First-principles data

When ScBa2TaO6 (space group Amm2, no. 38) is calculated with LAK (remark: doubtful: it includes the strain energy of another functional's geometry), the formation energy is -3.50 eV/atom.
We ran PET-OMat-S (machine-learned potential) on LaNiZnGe (space group R3m, no. 160) and found that its formation energy is -0.48 eV/atom.
When 27R-SiC (space group R3m) is calculated with DD-r²SCANH, the theoretical band gap is 3.29 eV. As measured, SiC (α (mainly 6H), P63mc) has a band gap of 2.86 eV (298 K).
When HfFeIrIn (space group F-43m, no. 216) (-1.2% (110) biaxial strain) is calculated with OFR2, the density of states within about 0.2 eV of the Fermi level is 0.211 states/eV per atom, the mean Fermi velocity is 2.285 10⁵ m/s, the energy relative to the unstrained cell is 5.942 meV/atom and the mean in-plane stress, positive in tension is -4.952 GPa.
When VSn2S5Se (space group P3m1) is calculated with BEEF-vdW (remark: doubtful: it relaxed to a cell whose proportions differ from the given one's by over 8%), the net magnetic moment is 0.11 μB/atom.
We ran PET-OMAD-S (machine-learned potential) on ScAg2Zn (space group Fm-3m, no. 225) and found that its bulk modulus is 96 GPa.
When Co10TiAl (space group Imm2, no. 44) is calculated with PBEsol+DMFT, the largest lasting moment of a d shell in the paramagnet is 0.594 μB, the largest instantaneous moment of a d shell is 1.616 μB and the mass enhancement of the quasiparticles is 1.914.
When NiCuSb2 (space group P-3m1, no. 164) (+2% (11-20) biaxial strain) is calculated with rev-vdW-DF2, the volume is 19.6 Å³/atom. In experiments on unstrained NiCuSb2 (P-3m1), the volume is 18.26 Å³/atom (diffraction).
When CaV2O6 (space group C2/m) is calculated with PBE0, the theoretical band gap is 5.20 eV.
We ran DFT-LDA on VTe2 (space group P63mc, no. 186) and found that its net magnetic moment is 0.00 μB/atom.
When PtSeSO8 (space group Cm, no. 8) (-1.6% (010) biaxial strain) is calculated with MGGAC, the theoretical band gap is 2.73 eV.
When CaGaN (space group P4/nmm, no. 129) is calculated with vdW-DF3-opt2, the formation energy is -0.89 eV/atom.
When body-centered tetragonal In (-0.8% strain applied along the [110] axis) is calculated with DFT (PBEsol), the volume is 25.5 Å³/atom. In the lab, unstrained In (I4/mmm) shows a volume of 25.49 Å³/atom (diffraction).
We ran vdW-DF-cx on Cs2ThBr5I (space group I4mm, no. 107) (remark: doubtful: it includes the strain energy of another functional's geometry) and found that its formation energy is -2.04 eV/atom.
We ran DFT (PBEsol) on Hg4MgS5 (space group R-3m, no. 166) and found that its volume is 19.8 Å³/atom.
We ran r²SCAN+rVV10 on MoVTe4 (space group P-6m2, no. 187) (-3% strain applied along the [1-100] axis) and found that its lowest optical phonon at the zone centre (negative if imaginary) is 22.15 cm⁻¹.
When AgMnO2 (space group C2/m, no. 12) (+1% (100) biaxial strain) is calculated with r2SCAN meta-GGA (remark: not the ground state), the longest distance from O to its first shell of neighbours is 2.254 Å and the strain normal to the (100) plane is -1.213 %.
We ran DFT (PBEsol) on CaPdGa6 (space group P4/mmm) and found that its lowest optical phonon at the zone centre (negative if imaginary) is 46.22 cm⁻¹.
When NiCr2SnO6 (space group R3, no. 146) is calculated with rigid-ion Morse (force field), the lowest optical phonon at the zone centre (negative if imaginary) is 184.9 cm⁻¹.
We ran DFT (PBEsol) on ScAl5N6 (space group P-4m2, no. 115) (+1.6% (110) biaxial strain) and found that its volume is 11.2 Å³/atom.
When Zr3Cu2 (space group I4/mmm, no. 139) is calculated with r2SCAN meta-GGA, the lowest optical phonon at the zone centre (negative if imaginary) is 102.3 cm⁻¹.
We ran HSE06 hybrid DFT on Mg2Sc3Cu (space group P4/mmm) (remark: doubtful: it includes the strain energy of another functional's geometry) and found that its formation energy is -0.12 eV/atom.
When Ga4AlN2As3 (space group R3m, no. 160) (-0.5% (0001) biaxial strain) is calculated with DFT (PBEsol) (remark: without LO-TO splitting), the highest zone-center phonon frequency is 676 cm-1.
We ran GFN1-xTB (tight binding) on Ga4AlP2As3 (space group R3m, no. 160) (remark: without LO-TO splitting) and found that its highest zone-center phonon frequency is 360 cm-1.